Simulation summary

bismuth(III) carbonate (Bi2(CO3)3) in No. 160 by r2SCAN+rVV10 => volume 11 Å³/atom
ordered PtSe0.5S0.5 in No. 115 by HSE06 hybrid DFT => volume 20 Å³/atom
Ba16CuZn3Ga4N16 in Imm2 by optB86b-vdW => volume 22 Å³/atom
K3PdAu5 in No. 164 by r2SCAN meta-GGA => volume 22 Å³/atom
MoTc6Co in No. 187 by r2SCAN meta-GGA => volume 14 Å³/atom
Pd5CuHg3 in P63/mcm by r2SCAN meta-GGA => volume 17 Å³/atom
Mg2TiTaWN5 in No. 186 by r2SCAN meta-GGA => volume 10 Å³/atom
LaGdCuTiO6 in No. 7 by r2SCAN+U => volume 12 Å³/atom
rhodium vanadate (RhVO4) in No. 13 by SCAN => volume 10 Å³/atom
AgScP2Se6 in No. 163 by r2SCAN+rVV10 => volume 24 Å³/atom
NaCoGe2O6 in No. 162 by r2SCAN meta-GGA => volume 12 Å³/atom
KNbO2 in P63/mmc by r2SCANh => volume 13 Å³/atom
CuScTe2 in P3m1 by HSE06 hybrid DFT => volume 26 Å³/atom
SiCF8 in No. 215 by rev-vdW-DF2 => volume 16 Å³/atom
CdZn2Se3 in No. 36 by r2SCAN+rVV10 => volume 24 Å³/atom
SiF4 in I4/mmm by optB86b-vdW => volume 11 Å³/atom [measured: SiF4 (I-43m): volume 15.83 Å³/atom (diffraction)]